Calculated properties

LDA predicts that Hf3TiO8 (space group #25) has a ΔHf of -3.80 eV atom⁻¹. HSE06@PBE predicts that GeSi2N4 (space group #6) (6 GPa) has a calculated energy band gap of 5.50 eV. PBEsol+SOC gives CaB6 (space group #221) an average volume per atom of 10.0 A^3/atom. Measurements on CaB6 (Pm-3m) find a volume of 10.21 Å³/atom (diffraction). GGA-PBEsol predicts that ScInSi2O7 (space group #5) (sheared by +2.25% between the [010] and [001] axes) has an effective mass of electrons of 0.52 m_e. PET-OMat-S (machine-learned potential) predicts that Ni3Cu3Sn2 (space group Pm) (-1.5% biaxial strain in the (001) plane) has an average volume per atom of 13.4 A^3/atom. GGA-PBEsol gives Cs2PdC2 (space group #164) an effective mass of electrons of 0.45 m_e. GGA-PBE gives Hf3NbC2N2 (space group #8) (uniaxial [001] strain of -1.5%) a DOS near EF (about ±0.2 eV) of 0.299 states/eV per atom, a strain energy of 3.547 meV/atom and a stress along the uniaxial loading direction (positive for tension) of -6.353 GPa. GGA-PBEsol predicts that TlCu2TaS4 (space group #40) (biaxial ε∥ = +2.4%, (001) plane) has an average volume per atom of 23.5 A^3/atom. In the lab, unstrained TlCu2TaS4 (Ama2) shows a volume of 23.07 Å³/atom (diffraction). r²SCAN gives AuBSe2 (space group #156) a ΔHf of 0.22 eV atom⁻¹. GFN1-xTB (tight binding) gives W2Mo2S5Se3 (space group #6) (uniaxial [100] strain of -2.4%) an average volume per atom of 17.7 A^3/atom. PBE+D3(BJ) gives InVP2Br2 (space group #187) an average volume per atom of 22.8 A^3/atom. vdW-DF-cx gives PdAuAg6 (space group #123) (biaxial ε∥ = -2.4%, (001) plane) a DOS near EF (about ±0.2 eV) of 0.203 states/eV per atom. GW (G₀W₀@PBE) predicts that cubic perovskite BaTiO3 (biaxial ε∥ = -3%, (110) plane) has a calculated Eg^dir of 2.977 eV. Experiment gives unstrained BaTiO3 (Pm-3m) a band gap of 3.41 eV (thermal gap from high-temperature equilibrium conductivity (above 600 C), conductivity minimum vs PO2). GGA-PBEsol predicts that Li2InPb (space group P63/mmc) (remark: doubtful: differences from other cells or methods may come from unequal k-meshes, smearings or other settings; without LO-TO splitting) has a highest optical phonon frequency at Γ of 348 cm^-1. PBE0@PBE predicts that BaPbZr2O6 (space group #38) has a calculated Eg^dir of 5.871 eV. vdW-DF-cx predicts that CeAlSn (space group I41md) has a DOS near EF (about ±0.2 eV) of 2.324 states/eV per atom, a spin polarization P close to the Fermi level of 83.50 % and a maximum atom-resolved spin moment of 0.866 μB. PBEsol+D3 predicts that Na2Bi2S3Te (space group #8) (uniaxial [100] strain of +1.6%) has a reciprocal of the direction-averaged inverse hole effective mass of 0.712 m_e. GGA-PBE predicts that Au3In2Sn3 (space group #6) (ε_biax = -3.6% in the (010) plane, all other strains zero) has a calculated energy band gap of 0.00 eV. GW (G₀W₀@PBE) gives InScN2 (space group #156) a calculated energy band gap of 2.15 eV. rSCAN gives W3O8 (space group #65) (biaxial ε∥ = +1.5%, (001) plane) (remark: doubtful) a DOS near EF (about ±0.4 eV) of 0.331 states/eV per atom. MACE-MPA-0 (machine-learned potential) predicts that MnCoB2 (space group Pmn21) (+1.6% uniaxial strain along [100]) has a strain energy of 1.535 meV/atom and a stress along the uniaxial loading direction (positive for tension) of 3.992 GPa. SevenNet-0 (machine-learned potential) predicts that In6P5As (space group #146) has an elastic modulus C44 of 25.87 GPa. GGA-PBEsol predicts that TlCu2Br3 (space group Cmcm) (remark: doubtful) has an effective mass of electrons of 0.28 m_e. GGA-PBEsol gives AlB2-type HfB2 (space group P6/mmm) (-1.6% uniaxial strain along [0001]) a DOS near EF (about ±0.2 eV) of 0.102 states/eV per atom, a strain energy of 3.468 meV/atom and a stress along the uniaxial loading direction (positive for tension) of -6.974 GPa.